{"compound": "V2Ir3Zn", "space_group": "P4/mmm", "system": "(110) surface, 7.9 Å film", "method": "PBEsol", "work function Φ [eV]": 5.0}
{"compound": "La3Rh2PtSn3", "space_group": "P-62m, hexagonal", "system": "(10-10) facet, thickness t = 19.4 Å", "method": "vdW-DF2", "work function Φ [eV]": 3.2}
{"compound": "Nb2Co2In", "space_group": "P4/mbm", "system": "(100) surface, 3.5 Å film", "method": "PBEsol", "work function Φ [eV]": 4.1}
{"compound": "Ti4VGa5", "space_group": "P4/mmm, tetragonal", "system": "(110) facet, thickness t = 3.9 Å", "method": "PBEsol", "work function Φ [eV]": 4.0}
{"compound": "Hf5Se6Te4", "system": "sheet", "method": "PBEsol", "work function Φ [eV]": 4.9}
{"compound": "ZrRuFeSn", "space_group": "F-43m, cubic", "system": "(110) facet, thickness t = 4.4 Å", "method": "r2SCAN+rVV10", "work function Φ [eV]": 3.9}
{"compound": "La3GeS2", "space_group": "P-3m1, trigonal", "system": "(11-20) facet, thickness t = 8.5 Å", "method": "LDA", "work function Φ [eV]": 3.1}
{"compound": "La3Bi7", "space_group": "Cmmm", "system": "(100) surface, 9.7 Å film", "method": "r2SCAN", "work function Φ [eV]": 4.1}
{"compound": "MoPd2Ge3", "space_group": "Pmc21, orthorhombic", "system": "(110) facet, thickness t = 10.0 Å", "method": "r2SCAN+SOC", "work function Φ [eV]": 4.7}
{"compound": "IrCo2Ga", "space_group": "F-43m, cubic", "system": "(110) facet, thickness t = 6.2 Å", "method": "r2SCAN+rVV10", "work function Φ [eV]": 4.9}
{"compound": "Hf3RuPd2", "space_group": "P4/mmm, tetragonal", "system": "(110) facet, thickness t = 4.5 Å", "method": "r2SCAN", "work function Φ [eV]": 3.8}
{"compound": "IrRh2In4", "system": "(10-11) film, about 8 Å thick (on the ordered crystal's own axes), with Ga for the outermost In", "method": "LDA", "work function Φ [eV]": 4.4}
{"compound": "FeAl", "space_group": "Imma, orthorhombic", "system": "(001) facet, thickness t = 4.1 Å", "method": "HSE06", "remark": "doubtful: the cells may be in different spin or electronic states, so their differences needn't come from the stated change", "work function Φ [eV]": 4.2}
{"compound": "Y3Cu4Zn2", "space_group": "C2/m", "system": "(110) surface, 15.5 Å film", "method": "HSE06", "work function Φ [eV]": 3.5}
{"compound": "V2CAs2", "space_group": "R-3m, rhombohedral", "system": "sheet, 2-layer", "method": "LDA", "work function Φ [eV]": 5.3}
{"compound": "Cd5HgO6", "space_group": "C2/m, monoclinic", "system": "(010) facet, thickness t = 10.0 Å", "method": "r2SCAN", "work function Φ [eV]": 4.9}
{"compound": "MoMnAs", "system": "(110) film, about 8 Å thick (on the ordered crystal's own axes), with Cr for the outermost Mn", "method": "r2SCAN", "remark": "doubtful", "work function Φ [eV]": 4.6}
{"compound": "Hf10Ga6C", "space_group": "P-31m, trigonal", "system": "(11-20) facet, thickness t = 7.9 Å", "method": "HSE06", "work function Φ [eV]": 4.5}
{"compound": "ScGaAl", "space_group": "Pnma", "system": "(001) surface, 7.9 Å film", "method": "r2SCAN", "work function Φ [eV]": 3.3}
{"compound": "SrCaAuAg", "system": "(110) film, roughly 8 Å in thickness, outermost Ag sites occupied by Cu", "method": "MS-PBEl", "work function Φ [eV]": 2.5}
{"compound": "Sc2CrC2", "space_group": "C2/m, monoclinic", "system": "(001) facet, thickness t = 16.5 Å", "method": "r2SCAN", "work function Φ [eV]": 3.2}
{"compound": "YScSb2", "space_group": "Pmmn, orthorhombic", "system": "(100) facet, thickness t = 8.4 Å", "method": "MGGAC", "work function Φ [eV]": 4.2}
{"compound": "TaAu", "system": "(101) film, thickness ≈ 12 Å, indexed as {111} in the underlying cubic cell, Nb substituted for the outermost Ta", "method": "r2SCAN", "work function Φ [eV]": 4.5}
{"compound": "Ta6Mo5Co", "space_group": "Immm, orthorhombic", "system": "(001) facet, thickness t = 20.2 Å", "method": "r2SCAN", "work function Φ [eV]": 4.7}
{"compound": "TiPSe", "system": "(001) film, ca. 12 Å thick, in the ordered crystal's own setting", "method": "HSE06", "work function Φ [eV]": 5.1}
{"compound": "CaZr5N6", "system": "(010) film, thickness ≈ 15 Å, indexed as {110} in the underlying cubic cell, C substituted for the outermost N", "method": "HSE06", "work function Φ [eV]": 3.8}
{"compound": "HfTi2MoN4", "space_group": "P-3m1, trigonal", "system": "(11-20) facet, thickness t = 4.4 Å", "method": "PBEsol", "work function Φ [eV]": 3.5}
{"compound": "LaAuSi", "space_group": "P-6m2, hexagonal", "system": "(11-20) facet, thickness t = 8.6 Å", "method": "PBEsol", "work function Φ [eV]": 3.7}
{"compound": "PtTe2", "space_group": "P63mc, hexagonal", "system": "sheet, 3-layer", "method": "LDA", "work function Φ [eV]": 4.6, "lab value": "PtTe2 (1T, P-3m1): work function = 4.65 eV (single crystal, (001) face, ultraviolet photoelectron spectroscopy)"}
{"compound": "VW2GeSi5", "space_group": "Fmm2, orthorhombic", "system": "(100) facet, thickness t = 9.0 Å", "method": "r2SCAN", "work function Φ [eV]": 4.2}
{"compound": "La8Al2Ge", "space_group": "C2/m", "system": "(001) surface, 6.7 Å film", "method": "LDA", "work function Φ [eV]": 3.3}
{"compound": "IrRhNi2Al4", "space_group": "P4/mmm, tetragonal", "system": "(110) facet, thickness t = 10.4 Å", "method": "HSE06", "work function Φ [eV]": 4.8}